{"formula": "B2 NiGa", "sg": "Pm-3m", "xc": "r2SCAN", "DOS within ~0.2 eV of E_F [states/eV per atom]": 0.408, "average v_F [10⁵ m/s]": 7.296}
{"formula": "GaAlNBi", "sg": "Pmm2", "xc": "rSCAN", "remark": "doubtful", "DOS within ~0.2 eV of E_F [states/eV per atom]": 0.309}
{"formula": "WMoReS6", "case": "sheet, -1.2% uniaxial strain in its plane, at right angles to a shortest lattice vector", "xc": "r2SCAN", "DOS within ~0.2 eV of E_F [states/eV per atom]": 0.482, "energy difference ΔE with respect to the unstrained lattice [meV atom⁻¹]": 1.558, "uniaxial stress as force per unit width (positive for tension) [N/m]": -1.226}
{"formula": "InAlNSb", "sg": "R3m", "case": "+1% biaxial strain in the (0001) plane", "xc": "r2SCAN", "DOS within ~0.2 eV of E_F [states/eV per atom]": 0.196}
{"formula": "Bi2GaIn", "sg": "R3m", "case": "(0001) biaxial strain, ε = +0.8%", "xc": "LDA", "DOS within ~0.2 eV of E_F [states/eV per atom]": 0.125, "energy difference ΔE with respect to the unstrained lattice [meV atom⁻¹]": 0.976, "average in-plane stress (tensile positive) [GPa]": 0.608}
{"formula": "AgAsO2", "sg": "P4mm", "case": "1.5 GPa", "xc": "PBE", "remark": "doubtful", "DOS within ~0.2 eV of E_F [states/eV per atom]": 0.106}
{"formula": "C2Ge3Si3Ta2", "sg": "R3m", "xc": "r2SCAN", "DOS within ~0.2 eV of E_F [states/eV per atom]": 0.469}
{"formula": "Nb4P2O", "sg": "P-6m2", "case": "at 8 GPa", "xc": "rSCAN", "DOS within ~0.2 eV of E_F [states/eV per atom]": 0.436}
{"formula": "Sc3Al", "sg": "P63/mmc", "xc": "PBE", "DOS within ~0.2 eV of E_F [states/eV per atom]": 1.559}
{"formula": "SbTeTh", "sg": "P4/nmm", "xc": "r2SCAN", "DOS within ~0.2 eV of E_F [states/eV per atom]": 0.441}
{"formula": "PtAgRu3", "sg": "R3m", "xc": "PBE", "DOS within ~0.2 eV of E_F [states/eV per atom]": 1.124}
{"formula": "Al3N2W", "sg": "Imm2", "xc": "LAK", "DOS within ~0.2 eV of E_F [states/eV per atom]": 0.378}
{"formula": "CoNiSi2", "sg": "P2_1", "xc": "PBE", "DOS within ~0.2 eV of E_F [states/eV per atom]": 0.408}
{"formula": "Pd", "sg": "Fm-3m", "xc": "SCAN", "DOS within ~0.2 eV of E_F [states/eV per atom]": 2.021, "average v_F [10⁵ m/s]": 3.007, "G_H [GPa]": 43.35, "polycrystalline Young's modulus (Hill) [GPa]": 121.3, "c11 [GPa]": 230.5, "c12 [GPa]": 184.2, "lab value": "shear modulus 43 GPa (polycrystal), Young's modulus 112 GPa (in tension), C11 222.13 GPa (single crystal, 293 K, ultrasonic), C12 173 GPa (fcc)"}
{"formula": "MoS2Se2Ta", "sg": "P3m1", "xc": "PBE+D3(BJ)", "DOS within ~0.2 eV of E_F [states/eV per atom]": 0.435}
{"formula": "AsCuMn", "sg": "Pmm2", "xc": "PBEsol", "DOS within ~0.2 eV of E_F [states/eV per atom]": 0.629, "spin polarization near the Fermi level [%]": 11.52, "largest atomic spin magnetic moment [Bohr magnetons]": 3.218, "lab value": "AsCuMn (Pnma): ordered moment 4.3 μB (for Mn, give or take 0.2, at 6 K, by neutron diffraction, on a single crystal of Cu₀.₉₈Mn₀.₉₆As)"}
{"formula": "ReSeTe3W", "sg": "P3m1", "xc": "vdW-DF", "DOS within ~0.2 eV of E_F [states/eV per atom]": 0.561}
{"formula": "AlCu2IN2", "sg": "I-4m2", "xc": "BLYP", "DOS within ~0.2 eV of E_F [states/eV per atom]": 0.237}
{"formula": "N2VZr", "sg": "R-3m", "case": "8 GPa", "xc": "r2SCAN+rVV10", "DOS within ~0.2 eV of E_F [states/eV per atom]": 0.464, "average v_F [10⁵ m/s]": 4.489}
{"formula": "AlGaNSb", "sg": "P3m1", "xc": "LDA", "DOS within ~0.2 eV of E_F [states/eV per atom]": 0.264}
{"formula": "BiCd2", "sg": "P6/mmm", "xc": "r2SCAN", "DOS within ~0.2 eV of E_F [states/eV per atom]": 0.441, "average v_F [10⁵ m/s]": 9.930}
{"formula": "GeSiC2", "sg": "Pmm2", "xc": "revPBE", "DOS within ~0.2 eV of E_F [states/eV per atom]": 0.255, "average v_F [10⁵ m/s]": 7.599}
{"formula": "BiGePd2", "sg": "Cm", "xc": "revTPSS", "DOS within ~0.2 eV of E_F [states/eV per atom]": 0.352}
{"formula": "CoAl", "sg": "P-6m2", "xc": "PBEsol", "DOS within ~0.2 eV of E_F [states/eV per atom]": 0.675, "average v_F [10⁵ m/s]": 4.357, "spin polarization near the Fermi level [%]": -10.67, "largest atomic spin magnetic moment [Bohr magnetons]": 0.634}
{"formula": "HfMoN2", "sg": "P-6m2", "case": "+2% biaxial strain in the (0001) plane", "xc": "BLYP", "DOS within ~0.2 eV of E_F [states/eV per atom]": 0.676}
{"formula": "B2Co2La", "sg": "I4/mmm", "case": "(001) biaxial strain, ε = -0.8%", "xc": "r2SCAN", "DOS within ~0.2 eV of E_F [states/eV per atom]": 0.421, "energy difference ΔE with respect to the unstrained lattice [meV atom⁻¹]": 1.819, "average in-plane stress (tensile positive) [GPa]": -2.721}
{"formula": "hexagonal Pd2Si", "xc": "r2SCAN", "DOS within ~0.2 eV of E_F [states/eV per atom]": 0.199}
{"formula": "AgTh2", "sg": "I4/mcm", "xc": "PBEsol", "remark": "doubtful", "DOS within ~0.2 eV of E_F [states/eV per atom]": 1.239}
{"formula": "Sr2FeVO6", "sg": "P4/mmm", "case": "at 4 GPa", "xc": "PBE", "DOS within ~0.2 eV of E_F [states/eV per atom]": 0.255, "spin polarization near the Fermi level [%]": -33.45, "largest atomic spin magnetic moment [Bohr magnetons]": 2.738}
{"formula": "Cd4As2Se", "sg": "P-6m2", "xc": "r2SCAN+D4", "DOS within ~0.2 eV of E_F [states/eV per atom]": 0.067}
{"formula": "NbNiS4", "sg": "P-6m2", "xc": "PBE+D3(BJ)", "DOS within ~0.2 eV of E_F [states/eV per atom]": 0.539}
{"formula": "AsIn2N", "sg": "P-4m2", "xc": "LDA", "DOS within ~0.2 eV of E_F [states/eV per atom]": 0.158, "average v_F [10⁵ m/s]": 2.934}